Mg4GeSiO8 in P3m1
functional: rigid-ion Morse (force field)
remark: without LO-TO splitting
ω_max(Γ): 887 cm⁻¹

Al2NP in R3m
functional: LDA
remark: without LO-TO splitting
ω_max(Γ): 651 cm⁻¹

YSc2InN4 in I4/mmm
functional: PBE
remark: without LO-TO splitting
ω_max(Γ): 525 cm⁻¹

Zr3Ge3N8 in C2
functional: SevenNet-l3i5 (machine-learned potential)
remark: without LO-TO splitting
ω_max(Γ): 822 cm⁻¹

Sr2PbSnO6 in I4/m
functional: SevenNet-0 (machine-learned potential)
remark: without LO-TO splitting
ω_max(Γ): 657 cm⁻¹

NiCu2 in Fm-3m
functional: PBEsol
remark: without LO-TO splitting
ω_max(Γ): 270 cm⁻¹

CdHgSSe in R3m
functional: PBEsol
remark: without LO-TO splitting
ω_max(Γ): 258 cm⁻¹

CdI2-type SnSe2, +1% uniaxial deformation along [1-100]
functional: PBE+D3(BJ)
remark: without LO-TO splitting
ω_max(Γ): 239 cm⁻¹

1T-SnSSe, (0001) in-plane biaxial strain of +2.4%, no out-of-plane cell relaxation
functional: PBE+D3(BJ)
remark: without LO-TO splitting
ω_max(Γ): 290 cm⁻¹

SnO2 in C2221, keeping the TiO2 lattice
functional: PET-OMAD-S (machine-learned potential)
remark: without LO-TO splitting
ω_max(Γ): 912 cm⁻¹
experimental value: unstrained SnO2 (rutile, P42/mnm): highest zone-centre phonon 782 cm⁻¹ (single crystal, B2g)

MgAl3B8 in Pmmm, +1.2% biaxial strain in the (001) plane
functional: PET-MAD-S 1.6 (machine-learned potential)
remark: without LO-TO splitting
ω_max(Γ): 883 cm⁻¹

Cd2Zn3SeTe4 in Imm2
functional: PET-MAD-S 1.6 (machine-learned potential)
remark: without LO-TO splitting
ω_max(Γ): 200 cm⁻¹

rock-salt InN in Fm-3m, -2.25% biaxial strain in the (001) plane, other dimensions held
functional: PBEsol
remark: without LO-TO splitting
ω_max(Γ): 354 cm⁻¹
experimental value: InN (F-43m): highest zone-centre phonon 457 cm⁻¹ (film, Raman scattering)

Al3As2Sb in P3m1
functional: LDA
remark: without LO-TO splitting
ω_max(Γ): 374 cm⁻¹

GaAl2As3 in I-4m2
functional: PBE
remark: without LO-TO splitting
ω_max(Γ): 374 cm⁻¹

ordered Cd0.5Hg0.5Te in P-4m2
functional: CHGNet 0.3.0 (machine-learned potential)
remark: without LO-TO splitting
ω_max(Γ): 127 cm⁻¹